First-principles data

| crystal | symmetry | functional | K_0 [GPa] | lab value |
|---|---|---|---|---|
| rhombohedral MoNi3Cu4O8 | R-3m | DFT (r2SCAN) | 144 | - |
| orthorhombic CuCsO | Pnma | r2SCAN+U | 25 | - |
| rhombohedral Ir2CoSeS3 | R-3m | r2SCAN+rVV10 | 110 | - |
| Zn8Si18O41(BO3)2 | C2 | DFT (r2SCAN) | 38 | - |
| NiSiO3 | C2/c | r2SCAN+U | 125 | - |
| CePtSn | F-43m | DFT (r2SCAN) | 103 | - |
| monoclinic TiCrO3 | Cc | r2SCAN+U | 211 | - |
| monoclinic BiSn5Rh6 | P21/m | DFT (r2SCAN) | 128 | - |
| monoclinic V2Zr2C3 | C2/m | DFT (r2SCAN) | 207 | - |
| SrSc4O6 | C2/m | DFT (r2SCAN) | 164 | - |
| hexagonal thorium monosulphide | P63/mmc | DFT (r2SCAN) | 105 | ThS (Fm-3m): bulk modulus 145 GPa (powder, isothermal, static compression) |
| Mn2Ru4N | P-3m1 | DFT (r2SCAN) | 237 | - |
| cubic Bi3PbAgTe3 | Pm-3m | r2SCAN+rVV10 | 53 | - |
| tetragonal NiNb4Ge | I422 | DFT (r2SCAN) | 197 | - |
| tetragonal BeLi2GeS4 | I-4 | DFT (r2SCAN) | 52 | - |
| monoclinic HgAg4P12 | P21/c | DFT (r2SCAN) | 62 | - |
| rhombohedral GeSi2 | R-3m | DFT (r2SCAN) | 89 | - |
| trigonal Ge2As2Se5 | P-3m1 | r2SCAN+D4 | 42 | - |
| rhombohedral Al4ZnAs4Se | R3m | DFT (r2SCAN) | 73 | - |
| monoclinic diantimony triselenide | P21/m | r2SCAN+rVV10 | 27 | Sb2Se3 (Pnma): bulk modulus 30 GPa (powder, pressure-volume equation of state) |
| ErZr2TaRu4 | P4/mmm | DFT (r2SCAN) | 192 | - |
| cubic Sc3LiSb4 | Pm-3m | DFT (r2SCAN) | 61 | - |
| trigonal TlSbAsO6 | P312 | r2SCAN+rVV10 | 115 | - |
| trigonal InPt3Fe9LaSrSb36 | P3 | DFT (r2SCAN) | 95 | - |